Task: estimate the DFT (PBE) result for cubic Mo₃Ti (#223).
Answer: polycrystalline longitudinal sound velocity 5.879 km/s, polycrystalline shear wave velocity 2.747 km/s and θD from elastic constants 365.2 K

Q: What does PET-OMAD-S (machine-learned potential) give for a nanosheet of Zn₂PBr (uniaxial Δa/a0 = +0.75%, with a the shortest lattice vector)?
A: The strain energy is 0.218 meV per atom and the uniaxial stress (tension positive) is 0.316 N/m.

Task: estimate the LAK result for wurtzite InP (#186).
Answer: incompressibility 66 GPa
In the lab, InP (zincblende, F-43m) shows a bulk modulus of 72 GPa.

Q: What does r2SCAN+rVV10 give for Mo4FeCoB4 (P4/m)?
A: The magnetic moment is 0.35 μB/atom.

Task: estimate the DFT-LDA result for Zr2Pd3AlCl2 (I-4m2) (at 1.5 GPa).
Answer: density of electronic states g(E) within roughly 0.2 eV on either side of the Fermi level 0.555 states/eV per atom

Task: estimate the DFT (PBEsol) result for orthorhombic Zn₃SnSSe₂Te (#25).
Answer: formation energy -0.34 eV atom⁻¹

Q: What does DFT (PBE) give for Co2GeSi (P21)?
A: The lattice constant a is 4.527 Å, the lattice constant b is 4.529 Å, the unit cell dimension c is 4.543 Å, the mass density is 7.794 g/cm³, the mean nearest-neighbour distance is 2.339 Å and the lattice angle β of the conventional cell is 90.62 °.

Task: estimate the DFT (PBE) result for HfSnSe4 (P4/mmm).
Answer: average volume per atom 25.2 Å³ per atom

Task: estimate the DFT (r2SCAN) result for trigonal Te (under biaxial strain of -0.5% in the (0001) plane).
Answer: hole effective mass (harmonic mean over directions) 0.217 m_e
Experimentally, unstrained Te (P3121) has a hole mass of 0.19 m_e (density-of-states).

Task: estimate the DFT (r2SCAN) result for cubic Rb₂PtH₆ (#225).
Answer: Hill-averaged Poisson ratio 0.294, polycrystalline longitudinal sound velocity 2.565 km/s, polycrystalline shear wave velocity 1.386 km/s and θD from elastic constants 178.8 K

Task: estimate the SevenNet-l3i5 (machine-learned potential) result for monoclinic AuAg₃Sn₄ (#10).
Answer: Voigt–Reuss–Hill shear modulus 10.12 GPa, Young's modulus (Voigt–Reuss–Hill average) 28.74 GPa, Hill-averaged Poisson ratio 0.420, polycrystalline longitudinal sound velocity 2.917 km/s, polycrystalline shear wave velocity 1.083 km/s and θD from elastic constants 127.0 K

Q: What does DFT (PBEsol) give for trigonal ordered Sn₁.₅Si₀.₅C (#156) (pressurized to 3 GPa)?
A: The average volume per atom is 18.4 Å³ per atom.

Q: What does PET-MAD-S 1.6 (machine-learned potential) give for cubic Y₃AlN₄ (#215)?
A: The average volume per atom is 16.0 Å³ per atom.

Q: What does DFT (r2SCAN) give for fluorite-type PtSn₂ (constrained to the PtIn₂ lattice) (remark: without LO-TO splitting)?
A: The highest Γ-point phonon frequency is 154 cm-1.

Task: estimate the DFT (PBEsol) result for cubic NbN (#225) (constrained to the ZrN lattice).
Answer: density of electronic states g(E) within roughly 0.2 eV on either side of the Fermi level 0.512 states/eV per atom and mean Fermi speed 7.954 10⁵ m/s

Task: estimate the DFT (r2SCAN) result for a sheet of Bi2SSeTe (+1.5% biaxial strain in its plane).
Answer: frequency of the lowest Γ-point optical mode (negative values denote imaginary frequencies) 38.58 cm-1

Task: estimate the DFT-LDA result for hexagonal ordered Mo₀.₅W₀.₅S₂ (#187) (under biaxial strain of +1% in the (0001) plane).
Answer: strain energy 2.974 meV per atom and average in-plane stress (tensile positive) 2.992 GPa

Task: estimate the DFT (PBE) result for HfZrO4 (Pmmn).
Answer: lattice constant a 3.605 Å, lattice constant b 3.606 Å, unit cell dimension c 10.51 Å, mass density 8.113 g/cm³, mean nearest-neighbour distance 2.071 Å and minimum first-shell distance around Zr 2.076 Å

Q: What does DFT (PBEsol) give for orthorhombic Ga₂AlAs₃ (#44)?
A: The average volume per atom is 22.8 Å³ per atom.

Q: What does PW91 give for tetragonal NaIn₂ (#139)?
A: The incompressibility is 25 GPa.

Q: What does DFT-LDA give for SnSi3O8 (Cmmm) (-2.4% uniaxial strain along [001])?
A: The strain energy is 8.717 meV per atom and the uniaxial tensile stress (negative in compression) is -13.41 GPa.

Q: What does DFT (PBE) give for trigonal CrWN₂ (#164) (remark: doubtful)?
A: The density of electronic states g(E) within roughly 0.4 eV on either side of the Fermi level is 0.575 states/eV per atom and the relative energy E_rel (reference: P63/mmc ordering) is 49.47 meV per atom.

Task: estimate the DFT (PBEsol) result for tetragonal BaAg₂GeS₄ (#121) (under biaxial strain of +3% in the (001) plane).
Answer: lattice constant a 6.935 Å, unit cell dimension c 7.764 Å, mass density 4.926 g/cm³, mean nearest-neighbour distance 2.459 Å, minimum first-shell distance around Ag 2.614 Å and maximum first-shell Ag–neighbour separation r_max 2.614 Å
Experimentally, unstrained BaAg2GeS4 (tetragonal, I-42m) has a = 6.82 Å and a density of 4.93 g/cm³ (calculated from X-ray cell).

Q: What does WC give for 2H-SiC (uniaxial [0001] strain of -1.5%)?
A: The electron band mass is 0.35 m_e.
In the lab, unstrained SiC (6H, P63mc) shows an electron mass of 0.61 m_e.

Task: estimate the DFT (PBE) result for hexagonal TaC (#186).
Answer: frequency of the lowest Γ-point optical mode (negative values denote imaginary frequencies) 49.22 cm-1

Task: estimate the PET-OMat-S (machine-learned potential) result for L21 Ni₂MnIn.
Answer: average volume per atom 13.8 Å³ per atom
In the lab, it shows a volume of 14.01 Å³/atom (diffraction).

Task: estimate the PBE+D3(BJ) result for Sn2S3Se (P3m1) (at 1 GPa).
Answer: average volume per atom 22.6 Å³ per atom

Task: estimate the r2SCAN+D3(BJ)-ATM result for monoclinic ordered AgIn₀.₅Ga₀.₅O₂ (#12).
Answer: formation energy -1.32 eV atom⁻¹

Task: estimate the HSE06@PBE result for wurtzite AlSb (#186) (under biaxial strain of -2% in the (101̄0) plane).
Answer: theoretical band-gap energy 1.30 eV
Experiment gives unstrained AlSb (zincblende, F-43m) a band gap of 1.63 eV.

Q: What does DFT (PBEsol) give for monoclinic K₃TaNb₂O₉ (#8) (ε_biax = +2% in the (100) plane, all other strains zero)?
A: The strain energy is 9.393 meV per atom and the average in-plane stress (tensile positive) is 5.823 GPa.

Task: estimate the MACE-MPA-0 (machine-learned potential) result for rhombohedral Li₂Zn₂AlSb (#160).
Answer: formation energy -0.22 eV atom⁻¹

Q: What does r2SCAN+rVV10 give for hexagonal TiP (#194) (remark: doubtful: it includes the strain energy of another functional's geometry)?
A: The formation energy is -1.32 eV atom⁻¹.
As measured, it has a formation enthalpy of -283 kJ/mol (hexagonal, 298 K).